Computed values

1. rhombohedral NaLiNb2O6 [R3]: PBEsol volume per atom 11.3 Å³ per atom
2. cubic BeNi2O4 [Fd-3m]: PBE+U volume per atom 8.8 Å³ per atom
3. rhombohedral Y3Sc3InN7 [R3m]: LDA volume per atom 12.5 Å³ per atom
4. trigonal WSiC2 [P3m1], +1.2% biaxial strain in the (10-10) plane: PBE volume per atom 11.9 Å³ per atom
5. orthorhombic SnSiO4 [Cmmm], -1% uniaxial strain along [001]: rigid-ion Morse (force field) volume per atom 10.0 Å³ per atom
6. HfSnS4 [Cmmm], -0.75% uniaxial strain along [100]: PET-OMAD-S (machine-learned potential) volume per atom 22.3 Å³ per atom
7. Au4SnSb [R3]: PBE volume per atom 21.2 Å³ per atom
8. orthorhombic RhCo3 [Cmc2_1]: SevenNet-0 (machine-learned potential) volume per atom 11.7 Å³ per atom
9. wurtzite BN: r2SCAN volume per atom 5.9 Å³ per atom; vs lab value: BN (F-43m): volume = 5.91 Å³/atom (diffraction)
10. orthorhombic TiSiO4 [Pmma]: SevenNet-0 (machine-learned potential) volume per atom 20.8 Å³ per atom
11. Cd6S3Se2Te [P4/mmm]: SevenNet-l3i5 (machine-learned potential) volume per atom 23.3 Å³ per atom
12. monoclinic PtPdTi2Ge4 [Pm]: PET-OMat-S (machine-learned potential) volume per atom 17.0 Å³ per atom